Lattice constant c, by material and method

Ni3Sn-type UPt3
- measured: 4.899 Å (hexagonal MgCd3-type)
- calculated, DFT-PBEsol: 4.96 Å

La3MnBi5 (P63/mcm)
- measured: 6.488 Å (193 K, diffraction)
- calculated, DFT-PBE: 6.612 Å

NaErO2 (R-3m)
- measured: 16.595 Å (diffraction)
- measured: 16.573 Å (α-NaFeO2 type)
- calculated, DFT-PBEsol: 16.43 Å

ZrSe2 (P-3m1)
- measured: 6.16 Å (1T)
- measured: 6.137 Å
- measured: 6.14 Å (CdI2 type)
- measured: 6.138 Å (octahedral, metal-rich sample)
- calculated, PBE+D3(BJ): 6.032 Å

ScSn2 (I41/amd)
- measured: 31.039 Å (293 K)
- calculated, DFT-PBE: 31.2 Å

K2H6SnO6 (R-3)
- measured: 12.78 Å (Na2Sn(OH)6 type)
- measured: 12.813 Å (single crystal, single-crystal X-ray diffraction)
- measured: 12.803 Å (Na2Sn(OH)6 type)
- calculated, DFT-HSE06: 12.24 Å
- calculated, DFT-PBE: 12.06 Å

Rb2NbF6 (P-3m1)
- measured: 4.801 Å (293 K, diffraction)
- calculated, DFT-r2SCAN: 4.562 Å

RbCrS2O8 (P-3)
- measured: 8.368 Å (298 K, neutron powder diffraction)
- calculated, DFT-r2SCAN: 8.327 Å
- calculated, DFT-HSE06: 8.511 Å
- calculated, DFT-PBEsol: 8.354 Å

RbGdTe4 (P4/nbm)
- measured: 9.001 Å (diffraction)
- calculated, DFT-PBEsol: 9.096 Å

Y6WO12 (R-3)
- measured: 9.332 Å (diffraction)
- calculated, DFT-HSE06: 9.31 Å
- calculated, DFT-r2SCAN: 9.328 Å
- calculated, DFT-PBE: 9.37 Å

Co4Nb4Si7 (I4/mmm)
- measured: 4.981 Å (Co4Zr4Ge7 type)
- calculated, DFT-PBE: 4.993 Å

HoNi4B (P6/mmm)
- measured: 6.937 Å (295 K, powder XRD)
- measured: 6.947 Å (298 K)
- calculated, DFT-PBE: 6.939 Å

4H-Si (P63/mmc)
- measured: 12.586 Å (4-layer polytype, synchrotron X-ray diffraction)
- measured: 12.59 Å (4H, single crystal, X-ray diffraction)
- calculated, DFT-r2SCAN: 12.61 Å
- calculated, DFT-PBE: 12.67 Å
- calculated, DFT-PBEsol: 12.59 Å

klockmannite CuSe
- measured: 17.243 Å (B18)
- measured: 17.25 Å (klockmannite, approximately B18 type, subcell; superstructure a'=12a)
- measured: 17.26 Å (hexagonal)
- calculated, PBE0: 17.38 Å
- calculated, DFT (LDA): 16.98 Å
- calculated, DFT-PBEsol: 17.18 Å
- calculated, DFT-PBE: 17.55 Å
- calculated, DFT-HSE06: 17.38 Å

PdMg (P4/mmm)
- measured: 3.42 Å (CuAu I type (L1_0))
- calculated, DFT-PBEsol: 3.386 Å

CaNi5 (P6/mmm)
- measured: 3.937 Å (powder, before hydrogen activation, X-ray diffraction)
- calculated, DFT-PBE: 3.938 Å
- calculated, DFT-PBEsol: 3.879 Å
- calculated, DFT-r2SCAN: 3.888 Å